According to HSE06@PBE, trigonal Zn3MgS4(11-20) surface in P3m1 (3.8 Å thick film) has a calculated VBM–CBM gap of 4.36 eV. Measurements on Zn0.75Mg0.25S (alloy, P63mc) find a band gap of 3.95 eV (film, 300 K, optical transmission).

At the revPBE level, the (11-20) surface of GaAlNP in P3m1 (8.6 Å film) shows a calculated VBM–CBM gap of 1.36 eV.

At the DFT (PBE) level, orthorhombic VAgK2S4 in Fddd shows a calculated VBM–CBM gap of 1.31 eV.

At the HSE06@PBE level, tetragonal GaIn2P3(1 0 0) surface in I-4m2 (8.1 Å thick film) shows a calculated VBM–CBM gap of 1.85 eV.

According to HSE06@PBE, the (010) surface of GeSiO4 in Cmmm (6.1 Å film) has a calculated VBM–CBM gap of 4.24 eV.

According to DFT (PBE), the (10-10) surface of Zr3C2N in P-31m (14.6 Å film) has a calculated VBM–CBM gap of 0.00 eV.

According to HSE06@PBE, a sheet of HfSSe in P3m1 (2 layers) has a calculated VBM–CBM gap of 1.48 eV.

According to hybrid DFT (HSE06), trigonal SnGe2SeTe2(11-20) surface in P3m1 (8.3 Å thick film) has a calculated VBM–CBM gap of 0.99 eV.

At the PBE0@PBE level, the (11-20) surface of Sr2NF in R-3m (3.8 Å film) shows a calculated VBM–CBM gap of 1.98 eV.

At the DFT (PBE) level, the (101) surface of TaP4 in P4/mmm (8.1 Å film) shows a calculated VBM–CBM gap of 0.00 eV.

At the DFT-LDA level, monoclinic Ga2Ni3Sb2(1 1 0) surface in C2/m (3.6 Å thick film) shows a calculated VBM–CBM gap of 0.00 eV.

At the DFT (PBE) level, the (11-20) surface of Ga3PAsSb in P3m1 (6.2 Å film) shows a calculated VBM–CBM gap of 0.36 eV.

At the HSEsol level, monoclinic TiGe2O6(0 0 1) surface in C2 (17.3 Å thick film) shows a calculated VBM–CBM gap of 5.40 eV.

According to PBE0@PBE, ferroelectric LiTaO3 in R3c has a calculated VBM–CBM gap of 6.33 eV. Experiment gives it a band gap of 4.8 eV (powder, UV-vis diffuse reflectance).

According to BLYP, tetragonal ZnSe (zinc selenide) in I-4m2 has a calculated VBM–CBM gap of 0.93 eV. In the lab, ZnSe (F-43m) shows a band gap of 2.7 eV (bulk).

According to DFT (r2SCAN), cubic Al4As3P in P-43m has a calculated VBM–CBM gap of 1.69 eV.